DFT results

WMo (space group Fd-3m) was studied in r²SCAN, for the best-conducting or the mean polarisation (remark: above a zero of ε1 at 1.48 eV that is too damped to count), where its energy of the lowest plasmon for the best-conducting or the mean polarisation equals 10.90 eV.

Within r²SCAN, Sr₄CdSi₇ (space group C2) is found to have a shear modulus of 38 GPa and a Young's modulus of 92 GPa.

SnVO₂ (space group R3̄m) was studied in r²SCAN+DMFT at 600 K (remark: with mostly assumed scattering, and sensitive to the k-mesh), where its paramagnet's power factor at 600 K by DMFT equals 0.1 μW/(cm K²).

zinc-blende BP (space group F-43m) was studied in HSE06+D3, where its volume equals 11.3 Å³/atom. Experimentally, BP (F-43m) has a volume of 11.77 Å³/atom (diffraction).

Within r²SCAN, the (331) surface of Ta₇MnFe₈Sb₇Te (space group F4̄3m) is found to have a surface energy of 1.94 J/m2.

Co3AlO6 (space group R3) was studied in r²SCAN, where its density equals 5.88 g/cm³, its energy above competing phases equals 20 meV/atom and its cohesive energy equals 5.26 eV/atom.

BiInSe₂ (space group R3̄m) was studied in HSE, where its formation energy equals -0.39 eV/atom.

Within r²SCAN, RuBe3 (space group Pnma) is found to have a density of 5.90 g/cm³, an energy above competing phases of 56 meV/atom and a cohesive energy of 4.77 eV/atom.

La₄O₅ (space group I4/m) was studied in GGA-PBEsol, where its magnetic moment equals 0.00 μB/atom.

(NO)(BF4) (space group P212121) was studied in r²SCAN+rVV10, where its density equals 2.47 g/cm³, its energy above competing phases equals -77 meV/atom and its cohesive energy equals 4.54 eV/atom. As measured, (NO)(BF4) (rhombic, Pnma) has a density of 2.185 g/cm³ (298 K).

Within r²SCAN, CaMgSn₂O₆ (space group R3) is found to have a formation energy of -2.38 eV/atom.

Gd₂Mn₂Ni₅Cu₃ (space group Cmcm) was studied in r²SCAN, where its energy above competing phases equals 10 meV/atom, its cohesive energy equals 4.38 eV/atom and its states at Fermi level equals 0.43 per eV per atom.

Within HSE, Na₅(CN₂)₂(N₃) (space group I4/mmm) is found to have a calculated band gap of 4.04 eV.

Within r²SCAN, CoNi₂Ga₂Ge (space group Amm2) (spin-orbit: if heavy) is found to have a resistivity at 300 K of a square wire 8 nm wide in r2SCAN, with any correction for spin-orbit coupling of 5.1 μΩ cm.

Within r²SCAN+rVV10, KNaTlBi (space group F4̄3m) is found to have a magnetic moment of 0.00 μB/atom.

Within Boltzmann equation in r²SCAN+rVV10, LuSi₃O (space group P3̄m1) (temperature: 300) is found to have a mean lattice thermal conductivity at 300 K by the Boltzmann equation in r2SCAN of 16.10 W/(m K), a mean width of the phonons, as a share of their frequency, in r2SCAN with dispersion forces at 300 K of 0.9 % and a share of the lattice thermal conductivity that is tunnelling between modes at 300 K by the Boltzmann equation in r2SCAN of 3.47 %.